Computed values

| crystal | symmetry | case | method | remark | result | experiment |
|---|---|---|---|---|---|---|
| half-Heusler TaFeSb | - | ε_biax = +2.4% in the (111) plane | DFT (PBEsol) | - | theoretical VBM–CBM gap 0.8 eV | unstrained TaFeSb (F-43m): band gap 0.53 eV (room-temperature FTIR reflectance) |
| CrB-type NbB | Cmcm | -1.6% biaxial strain in the (001) plane | hybrid DFT (HSE06) | - | theoretical VBM–CBM gap 0.0 eV | unstrained NbB (B_f, Cmcm): band gap 0 eV (a metal, no gap) |
| LaIrAs | I41md | +2% biaxial strain in the (100) plane | PET-MAD-S 1.6 (machine-learned potential) | - | strain energy 7.387 meV atom⁻¹; average in-plane stress (tensile positive) 2.613 GPa | - |
| RbCdYF6 | P312 | - | DSH | - | theoretical smallest valence-to-conduction band gap at the same k-point 11.51 eV | - |
| Cu3PS4 | Pmn2_1 | under biaxial strain of -1.5% in the (010) plane, other dimensions fixed | DFT (r2SCAN) | without LO-TO splitting | highest Γ-point phonon frequency 516 1/cm | unstrained Cu3PS4 (Pmn21): highest zone-centre phonon 539 cm⁻¹ (298 K, A' mode, IR and Raman) |
| CsYHgBr6 | P312 | - | r²SCAN+D3(BJ) | - | lowest optical-branch frequency at the BZ center (negative for an imaginary mode) 24.45 1/cm; average high-frequency dielectric constant 3.103; mean long-wavelength refractive index 1.762; birefringence (ne − no) -0.157 | - |
| K2TaNbO6 | Imm2 | ε_biax = +2% in the (010) plane | DFT (PBEsol) | - | strain energy 7.448 meV atom⁻¹; average in-plane stress (tensile positive) 4.144 GPa | - |
| Ag | Fm-3m | -2% uniaxial strain along [110] | SCC-DFTB (tight binding) | - | density of states within about 0.2 eV of the Fermi energy 0.336 states/eV per atom; mean Fermi velocity ⟨vF⟩ 11.70 10⁵ m/s; strain energy 1.005 meV atom⁻¹; uniaxial stress (tension positive) -0.986 GPa | - |